First-principles data

Calculations on CaNi2Zn2 (I4/mmm, tetragonal) with r2SCAN yield a shear modulus of 27.9 GPa, a Young's modulus of 75.5 GPa, a Poisson ratio of 0.35, a density of 5.90 g/cm³, a hydrostatic bulk modulus of 84.4 GPa and a universal anisotropy index of 0.43.
Calculations on Sr2NiSbN (P4/mmm, tetragonal) with r2SCAN yield a shear modulus of 40.1 GPa, a Young's modulus of 100 GPa, a Poisson ratio of 0.25, a density of 5.36 g/cm³, a hydrostatic bulk modulus of 62.3 GPa and a universal anisotropy index of 0.97.
With r2SCAN, we obtain for β-MoSi2 (P6222) a shear modulus of 165 GPa, a Young's modulus of 397 GPa, a Poisson ratio of 0.20, a density of 6.33 g/cm³, a hydrostatic bulk modulus of 221 GPa and a universal anisotropy index of 0.04. Experimentally, it has a density of 6.32 g/cm³ (β, CrSi2 type). Experimentally, MoSi2 (I4/mmm) has a Young's modulus of 405 GPa (ceramic, sintered, approximately 5% porosity), a Poisson's ratio of 0.15 (single crystal, ultrasonic pulse echo at room temperature) and a bulk modulus of 210 GPa. Experimentally, MoSi2 (tetragonal, I4/mmm) has a shear modulus of 162.9 GPa (298 K, sample density 5.966 g/cm3, about 95% dense).
With r2SCAN, we obtain for MoFe4Cu (F-43m, cubic) a shear modulus of 104 GPa, a Young's modulus of 260 GPa, a Poisson ratio of 0.25, a density of 8.66 g/cm³, a hydrostatic bulk modulus of 174 GPa and a universal anisotropy index of 0.21.
Calculations on TaIr2Zn (Pmmm) with r2SCAN yield a shear modulus of 109 GPa, a Young's modulus of 287 GPa, a Poisson ratio of 0.32, a density of 17.7 g/cm³, a hydrostatic bulk modulus of 261 GPa and a universal anisotropy index of 0.39.
Calculations on CaRu4Si2 (Cmmm, orthorhombic) with r2SCAN yield a shear modulus of 121 GPa, a Young's modulus of 296 GPa, a Poisson ratio of 0.22, a density of 7.59 g/cm³, a hydrostatic bulk modulus of 178 GPa and a universal anisotropy index of 0.12.
Calculations on CoC6N6H3 (P-31m, trigonal) with r2SCAN yield a shear modulus of 26.6 GPa, a Young's modulus of 68.6 GPa, a Poisson ratio of 0.29, a density of 1.82 g/cm³, a hydrostatic bulk modulus of 39.9 GPa and a universal anisotropy index of 20.
With r2SCAN, we obtain for BaSrAu2 (Amm2, orthorhombic) a shear modulus of 15.9 GPa, a Young's modulus of 41.9 GPa, a Poisson ratio of 0.31, a density of 8.12 g/cm³, a hydrostatic bulk modulus of 37.4 GPa and a universal anisotropy index of 0.24.